alpha-Cr by PBEsol (remark: doubtful) => bulk modulus B$_0$ 289 GPa [lab value: bulk modulus 160.2 GPa]
rhombohedral AlIn$_6$P$_5$As$_2$ [No. 160], (0001) plane strained biaxially by +1.5% by PBEsol => average volume per atom 25.9 Å³ per atom
tetragonal Sn$_2$PbCaO$_6$ [No. 123] by SevenNet-0+D3(BJ) (machine-learned potential) => frequency of the lowest Γ-point optical mode (negative values denote imaginary frequencies) -203.1 cm^-1
tetragonal RuRe$_2$B$_2$ [No. 127] by PBEsol => ΔH$_f$ -0.15 eV atom⁻¹
rock-salt AlAs [Fm-3m] by LDA => electronic DOS in a window of about ±0.2 eV centered on the Fermi energy 0.428 states/eV per atom, ⟨v$_F$⟩ 7.395 10⁵ m/s
TiMnN [I-4m2] by MACE-MPA-0 (machine-learned potential) => average volume per atom 11.4 Å³ per atom
trigonal Sn$_2$K$_2$AsSb [No. 156], [1-100] axis strained uniaxially by -2% by GLLB-SC => computed smallest valence-to-conduction band gap at the same k-point 0.568 eV
FeB-type YNi [Pnma], +1.5% biaxial strain in the (100) plane by SevenNet-0 (machine-learned potential) => average volume per atom 20.4 Å³ per atom [lab value: unstrained YNi (Pnma): volume 20.34 Å³/atom (diffraction)]